DFT results

monoclinic Ga₂Al₆As₅Sb₃ (space group Cm, #8), neutral As vacancy (site 3 of 5), cell size N_atoms = 32 by HSEsol => theoretical E_LUMO − E_HOMO 0.000 eV
NaH (space group Fm-3m) by DFT (LDA) => cell volume per atom 13 A^3/atom [experiment: volume = 14.53 Å³/atom (diffraction)]
NiRh2S4 (space group I41/amd), Br substituting for S, 1 in 16 by PET-OMat-S (machine-learned potential) => energy of substitution 0.4 eV
orthorhombic In₃TaO₄ (space group Imm2, #44) by DFT (r2SCAN) (remark: doubtful) => hole effective mass (harmonic mean over directions) 1.253 m_0
W6Ag (space group C2/m) by PET-OMat-S (machine-learned potential) => bulk modulus K 262 GPa
triclinic NaLiMnI₃Br (space group P1, #1) by DFT (r2SCAN) => formation enthalpy -1.4 eV atom⁻¹
tetragonal Ca₅Au₄Ge (101) surface (space group P4/mmm, #123), 10.4 Å thick by HSEsol => density of states within about 0.2 eV of the Fermi energy 0.415 states/eV per atom
triclinic BaCu₈P₄ (space group P1̄, #2) by optPBE-vdW => density of states within about 0.4 eV of the Fermi energy 0.317 states/eV per atom
RuB2 (space group Pmmn), In substituting for Ru, 1 in 8 by DFT (LDA) (remark: doubtful: it includes the strain energy of another functional's geometry) => energy of substitution 5.1 eV
orthorhombic SnPbGe₄Si₁₀ (space group Amm2, #38) by DFT (PBEsol) => theoretical band-gap energy 0.3 eV
lead chloride (PbCl₂), slab cut parallel to the (001) plane, with a thickness of about 9 Å by LDA (VWN) => theoretical band-gap energy 3.3 eV
monoclinic TiAgIn (space group C2/m, #12) by PBEsol+SOC => theoretical band-gap energy 0.0 eV
rhombohedral RuRh₄ (101̄1) surface (space group R3̄m, #166), 4.6 Å thick by DFT (PBEsol) => density of states within about 0.2 eV of the Fermi energy 1.780 states/eV per atom
monoclinic barium carbonate by hybrid DFT (HSE06) => theoretical widest band gap in the vicinity of the Fermi level 6.259 eV, theoretical E_LUMO − E_HOMO 6.259 eV
monoclinic Cu₂HfSe₃ (space group P2₁/m, #11) by r2SCAN+D3(BJ) => formation enthalpy -0.8 eV atom⁻¹
trigonal HgZnSeTe (112̄0) surface (space group P3m1, #156), 10.7 Å thick by HISS => ionization potential 5.8 eV
tetragonal CdZn₂SeTe₂ (space group I4̄m2, #119), neutral Zn vacancy, 30-atom supercell, elemental reference states by DFT (PBEsol) => ΔEf 2.4 eV
CaRuPd2Ga4 (space group R-3m), neutral Ca vacancy, 32-atom cell, from the pure elements by DFT (LDA) (remark: doubtful: it includes the strain energy of another functional's geometry) => ΔEf 3.3 eV
SrYO4 (space group C2/m) by DFT (PBEsol) => mean interatomic distance between yttrium and its 4 nearest neighbouring atoms 2.206 angstrom
cubic CaYAuGe (110) surface (space group F4̄3m, #216), 10.1 Å thick by DFT (PBEsol) => surface energy σ 0.9 J m-2
tetragonal CuSn₄ (101) surface (space group P4/nbm, #125), 8.6 Å thick by r2SCAN+SOC => work function 4.1 eV
tetragonal tricalcium aluminate (Ca₃Al₂O₆) (space group I4/mmm, #139) by SevenNet-0+D3(BJ) (machine-learned potential) (remark: without LO-TO splitting) => highest-frequency Γ mode without LO–TO splitting 766 1/cm
orthorhombic HfSiC₂ (space group Pmc2₁, #26) by PET-OMat-S (machine-learned potential) => cell volume per atom 13 A^3/atom
tetragonal InAlBi₂ (110) surface (space group I4̄2d, #122), 7.0 Å thick by sX-LDA => ionization potential 4.6 eV